First-principles data

Crystal & Space group & System & Method & Result & experimental value \\
\hline
C49 TiSi2 & Cmcm & - & AM05 & volume 13.9 Å³ per atom & TiSi2 (Fddd): volume 14.14 Å³/atom (diffraction) \\
Na3Ca3AsSb2 & P-62m & - & rVV10 & bulk modulus 35 GPa & - \\
Sr4AsP11 & P1 & - & TM & formation energy -0.66 eV per atom & - \\
Co2PtNi & I4/mmm & -3% biaxial strain in the (100) plane, other dimensions held & LDA (VWN) & magnetic moment 1.09 μB per atom & - \\